Simulation summary

Sc₃Lu₅Te (space group P-62m) / r²SCAN / volume: 27.0 Å^3/atom
ilmenite-type LiNbO3 (space group R-3) / MACE-MPA-0 (machine-learned potential) / volume: 11.7 Å^3/atom; vs expt.: volume 11.26 Å³/atom (diffraction)
GeSb₂Se₂Te₂ (space group F222) / PET-OMat-S (machine-learned potential) / volume: 29.9 Å^3/atom
CdZnNBr (space group R3m) / revPBE+D3(BJ) / volume: 16.3 Å^3/atom
NiCoFe₂ (space group Cmcm) / EAM (force field) (remark: doubtful: it relaxed to a cell whose proportions differ from the given one's by over 8%) / volume: 11.5 Å^3/atom
Ru₂CSi (space group P2₁) / PET-MAD-S 1.6 (machine-learned potential) / volume: 12.0 Å^3/atom
ScBN₂ (space group P3m1) / GGA-PBE / volume: 10.3 Å^3/atom
ordered GeS₀.₂Se₀.₄Te₀.₄ (space group Cm) / MACE-MPA-0 (machine-learned potential) / volume: 25.3 Å^3/atom